Simulation summary

Calculations on Zn5CdSSe5 (space group Cm) with TASK yield an orientationally averaged effective hole mass (harmonic average) of 0.498 m_0.
With r2SCAN+D3(BJ), we obtain for HfSr2Te4 (space group Pbam) an orientationally averaged effective hole mass (harmonic average) of 0.395 m_0.
With rev-vdW-DF2, we obtain for MoZr2 (space group P-3m1) a D(E) averaged from about 0.2 eV below to about 0.2 eV above EF of 1.231 states/eV per atom.
Calculations on palmierite-type V2Sr3O8 (biaxial ε∥ = -2.4%, (0001) plane) with r2SCAN yield a calculated direct band gap of 4.263 eV. Experimentally, unstrained V2Sr3O8 (rhombohedral, R-3m) has an optical gap of 3.85 eV (fundamental absorption boundary, optical absorption).
Calculations on AuZnV6 (space group Pm-3) with LDA (remark: doubtful) yield a V/N of 13.2 Å^3/atom.
With MS-B86bl, we obtain for BaMg2SbBi (space group P3m1) an orientationally averaged effective hole mass (harmonic average) of 0.187 m_0.
With HSE06, we obtain for Au3B2 (space group R-3c) a D(E) averaged from about 0.2 eV below to about 0.2 eV above EF of 0.220 states/eV per atom.
With PBEsol, we obtain for In2Ti6N (space group Fm-3m) (remark: doubtful) an electrical resistivity at 300 K of 543.7 micro-ohm cm.
With AM05, we obtain for 4H-Au (space group P63/mmc) (initial symmetry P63/mmc) a calculated band gap of 0.00 eV. In the lab, Au (phase not stated) shows a band gap of 0 eV (a metal, no gap).
With HSE06, we obtain for NbZr2LaO8 (space group I-4) a unit-cell parameter a of 5.280 Å, a c-axis length of 10.69 Å, a theoretical density of 6.041 g/cc and a mean NN distance of 2.002 Å.
Calculations on AlBAs2 (space group P-4m2) (biaxial ε∥ = +1%, (001) plane) with WC yield a calculated direct band gap of 0.639 eV.
Calculations on GaNi2Sr2Ge (space group P4mm) with r2SCAN-L yield a calculated band gap of 0.00 eV.
With HSE06, we obtain for ZnNiMg (space group Imma) (remark: doubtful: it includes the strain energy of another functional's geometry) a ΔEf of -0.24 eV/atom.
Calculations on BaZnGa (space group Imm2) with PET-OMat-S (machine-learned potential) yield a softest optical mode frequency at q = 0 (negative if unstable) of 47.53 cm-1.
With LDA, we obtain for CoRh5 (space group P4/mmm) (pressure: 3 GPa) a net magnetic moment μ of 0.00 μB per atom.
Calculations on Nb8Te3S (space group I4mm) with rVV10 yield a V/N of 21.8 Å^3/atom.
With r2SCAN+D3(BJ), we obtain for La2LuAlO6 (space group R-3) (remark: doubtful) an electron effective mass m* of 3.43 m_0.
Calculations on Rh5Mg (space group P-62m) (biaxial ε∥ = +1%, (0001) plane) with r2SCAN yield a softest optical mode frequency at q = 0 (negative if unstable) of 129.2 cm-1.
Calculations on CdAg2SiSe4 (space group I-42m) (uniaxially strained by -1% along [001]) with SevenNet-l3i5+D3(BJ) (machine-learned potential) yield a strain energy of 0.184 meV/atom and a longitudinal stress in uniaxial tension (+) or compression (−) of -0.224 GPa.
With rev-vdW-DF2, we obtain for BSe (space group Fmm2) a ΔEf of -0.14 eV/atom.
Calculations on Au8NbTa (space group Cmmm) with LDA yield a calculated band gap of 0.00 eV.
Calculations on GaZn2Rh6Hf3 (space group Immm) with r2SCAN+SOC (remark: doubtful: it includes the strain energy of another functional's geometry) yield a ΔEf of -0.92 eV/atom.
Calculations on MgNbPt2 (space group P4/mmm) with PBEsol yield a softest optical mode frequency at q = 0 (negative if unstable) of 91.71 cm-1, a phonon contribution to the basal-plane electrical resistivity at 300 K of 10.03 micro-ohm cm, a phonon resistivity ρph parallel to c at T = 300 K of 7.811 micro-ohm cm, an electron-phonon interaction constant lambda of 0.232 and an electron mean free path at 300 K of 18.14 nm.
Calculations on full-Heusler InNi2Ti with HSE06 yield a softest optical mode frequency at q = 0 (negative if unstable) of 104.1 cm-1.
With PBEsol, we obtain for coesite (SiO2) (+1% biaxial (010) strain at constant perpendicular cell length) a softest optical mode frequency at q = 0 (negative if unstable) of 71.67 cm-1, a mean electronic dielectric constant ε∞ of 2.664 and a directionally averaged long-wavelength refractive index of 1.632. When unstrained SiO2 (amorphous) is measured, the electronic permittivity is 2.15 (high-frequency dielectric constant). When unstrained SiO2 (coesite, C2/c) is measured, the refractive index is 1.59 (mean of principal indices).
Calculations on AuRhHf2 (space group P4/mmm) with PBEsol yield a ΔEf of -0.63 eV/atom.
Calculations on AlAg5 (space group P4/mmm) (uniaxially strained by +1.5% along [100], zero transverse strain) with r2SCAN yield a mean NN distance of 2.845 Å, a d_min(Ag–first shell) of 2.782 Å and a maximum first-shell Ag–neighbour separation r_max of 2.957 Å.
Calculations on MoN2F4 (space group P-1) (+1.6% uniaxial strain along [100], other dimensions held) with HISS yield a largest local magnetic moment (spin contribution) of 1.237 μB.
With r2SCAN, we obtain for Ca5SrS2Se4 (space group C2/m) a theoretical density of 3.575 g/cc, a mean NN distance of 2.925 Å, a unit-cell parameter a of 7.241 Å, a b of 12.55 Å, a c-axis length of 7.240 Å and a lattice angle β of the conventional cell of 109.4 degrees.
Calculations on cubic MgO2 (-1.5% biaxial (001) strain at constant perpendicular cell length) with RS-DDH yield a calculated band gap of 8.28 eV. In the lab, MgO2 (Pa-3) shows an optical gap of 4.41 eV (nanostructure, UV-Vis absorption).
With rev-vdW-DF2, we obtain for ZrSnS4 (space group P2/m) a ΔEf of -1.04 eV/atom.
Calculations on B2CSe (space group I-42d) with PBEsol (remark: doubtful) yield a static dielectric constant ε0 of 10.4.